Q: What does MACE-MPA-0 (machine-learned potential) give for orthorhombic YGa3N4 (Amm2, orthorhombic)?
A: The formation energy is -0.61 eV/atom.

Q: What does r2SCAN give for orthorhombic Al2InN3 (Cmc2_1, orthorhombic)?
A: The computed band gap is 2.63 eV.

Q: What does PBE give for cubic KCsTeCl6 (F-43m, cubic) (remark: without LO-TO splitting)?
A: The highest zone-center phonon frequency is 275 cm-1.

Task: estimate the PBEsol result for In4P3As (R3m) (-2% biaxial strain in the (0001) plane).
Answer: strain normal to the (0001) plane 1.252 %

Q: What does PBEsol give for CaCdZnO3 (P3m1) (-4.5% biaxial strain in the (0001) plane)?
A: The lattice constant a is 3.355 Å, the lattice constant c is 17.64 Å, the density is 5.135 g/cm³, the mean distance to the nearest neighbour is 2.057 Å, the shortest distance from Ca to its first shell of neighbours is 2.135 Å and the longest distance from Ca to its first shell of neighbours is 2.237 Å.

Task: estimate the PBEsol result for MgHg3O4 (Pm).
Answer: formation energy -0.83 eV/atom

Q: What does PBE give for orthorhombic Ni3FeMn2 (Pmmm, orthorhombic) (-3% uniaxial strain along [100])?
A: The net magnetic moment is 0.98 μB/atom.

Task: estimate the r2SCAN result for trigonal W2Hf4BN (P-3m1, trigonal) (remark: doubtful: it includes the strain energy of another functional's geometry).
Answer: formation energy -0.32 eV/atom

Q: What does EAM (force field) give for FeCoNi (Amm2) (remark: without LO-TO splitting)?
A: The highest zone-center phonon frequency is 303 cm-1.

Task: estimate the vdW-DF result for B4 magnesium monoxide (-3% biaxial strain in the (11-20) plane).
Answer: volume 12.2 Å³/atom
Measurements on unstrained MgO (Fm-3m) find a volume of 9.44 Å³/atom (diffraction).

Task: estimate the r2SCAN0 result for rhombohedral scandium orthoaluminate (ScAlO3) (R32, rhombohedral).
Answer: computed smallest direct gap 7.647 eV

Task: estimate the AM05 result for SrPbP (P-6m2).
Answer: volume 28.6 Å³/atom

Task: estimate the MACE-MPA-0 (machine-learned potential) result for orthorhombic ZnMg3O4 (Cmmm, orthorhombic).
Answer: formation energy -2.49 eV/atom

Task: estimate the CHGNet 0.3.0 (machine-learned potential) result for trigonal barium metaantimonate (BaSb2O6) (P-31m, trigonal) (+2.4% biaxial strain in the (0001) plane).
Answer: energy relative to the unstrained cell 8.864 meV/atom and mean in-plane stress, positive in tension 3.817 GPa

Q: What does PBEsol give for a free-standing 2D crystal of BiSnSbTe4 (-1.5% biaxial strain in its plane)?
A: The ionization energy is 4.82 eV.

Q: What does LDA give for trigonal TiAlO3 (P3m1, trigonal) (remark: doubtful)?
A: The density of states within about 0.2 eV of the Fermi level is 0.281 states/eV per atom and the spin polarisation near the Fermi level is 54.45 %.

Task: estimate the PET-MAD-S 1.6 (machine-learned potential) result for orthorhombic Ag2Mg (Immm, orthorhombic) (-0.75% uniaxial strain along [001]).
Answer: lowest optical phonon at the zone centre (negative if imaginary) 105.8 cm⁻¹

Q: What does WC give for GdPt3 (Pm-3m) (on the lattice of GdIr3)?
A: The computed band gap is 0.00 eV.

Task: estimate the LDA result for WMoO4 (P-6m2) (+0.5% uniaxial strain along [1-100]).
Answer: energy relative to the unstrained cell 0.399 meV/atom and uniaxial stress, positive in tension 2.371 GPa

Q: What does MACE-MPA-0 (machine-learned potential) give for orthorhombic Co3Ir3MoTa (Amm2, orthorhombic) (-0.75% biaxial strain in the (010) plane)?
A: The energy relative to the unstrained cell is 2.499 meV/atom and the mean in-plane stress, positive in tension is -3.976 GPa.

Task: estimate the HSE06@PBE result for a sheet of SnGeS2 (-1.5% uniaxial strain in its plane, at right angles to a shortest lattice vector).
Answer: computed smallest direct gap 1.981 eV

Q: What does rigid-ion Morse (force field) give for alpha-quartz silicon(IV) oxide (P3_221, trigonal) (+3% uniaxial strain along [0001], other dimensions held)?
A: The energy relative to the unstrained cell is 3.495 meV/atom and the uniaxial stress, positive in tension is 2.820 GPa.

Q: What does PET-OMat-S (machine-learned potential) give for trigonal Mg2HgS2Se (P3m1, trigonal)?
A: The shear modulus (Hill average) is 16.73 GPa, the Young's modulus (Hill average) is 45.14 GPa, the elastic constant C11 is 77.84 GPa, the elastic constant C12 is 38.93 GPa, the elastic constant C13 is 33.30 GPa and the elastic constant C33 is 81.17 GPa.

Q: What does PBE give for rhombohedral TiPbLa2O6 (R-3, rhombohedral) (+3.6% biaxial strain in the (0001) plane) (remark: doubtful)?
A: The hole mass (harmonic mean over directions) is 1.820 m_e.